According to GGA-PBEsol, Al₃InP₄ (P4̄3m) (+0.5% (001) biaxial strain) has a V/N of 21.7 Å³ per atom.
At the GGA-PBEsol level, ZrTaWSi₆ (P2) shows a V/N of 14.5 Å³ per atom.
At the GGA-PBEsol level, LaSbSc₂O₆ (R32) shows a V/N of 12.9 Å³ per atom.
According to r²SCAN, germanium telluride (P6₃/mmc) has a V/N of 27.2 Å³ per atom. In experiments on GeTe (Fm-3m), the volume is 26.81 Å³/atom (diffraction).
At the PET-OMat-S (machine-learned potential) level, ScNi₅ (P6/mmm) (-0.8% strain applied along the [0001] axis) shows a V/N of 12.7 Å³ per atom. Measurements on unstrained ScNi5 (P6/mmm) find a volume of 12.34 Å³/atom (diffraction).
According to r2SCAN+rVV10, ZnCdSnO₃ (P4mm) has a V/N of 15.5 Å³ per atom.
At the GGA-PBEsol level, Rb₂CaH₄ (I4/mmm) (-2% (110) biaxial strain) shows a V/N of 19.9 Å³ per atom. Experiment gives unstrained Rb2CaH4 (I4/mmm) a volume of 21.57 Å³/atom (diffraction).
At the r²SCAN level, wolframite-type nickel tungstate (ferromagnetic (100) planes stacked antiferromagnetically) shows a V/N of 10.6 Å³ per atom. When NiWO4 (P2/c) is measured, the volume is 10.65 Å³/atom (diffraction).
At the PET-OMat-S (machine-learned potential) level, Sr₂HfTiO₆ (Pmm2) (+3% (100) biaxial strain) shows a V/N of 13.9 Å³ per atom.
According to GGA-PBE, Cr₂Tl (I4/mmm) (+1.5% (001) biaxial strain) has a V/N of 15.4 Å³ per atom.
At the r2SCAN+rVV10 level, MoW₂O₉ (Cmmm) (+1.5% strain applied along the [001] axis) shows a V/N of 15.0 Å³ per atom.
According to SevenNet-l3i5 (machine-learned potential), titanium monoselenide (P6₃/mmc) (+2.4% (0001) biaxial strain) has a V/N of 17.7 Å³ per atom. Experimentally, unstrained TiSe (P63/mmc) has a volume of 17.06 Å³/atom (diffraction).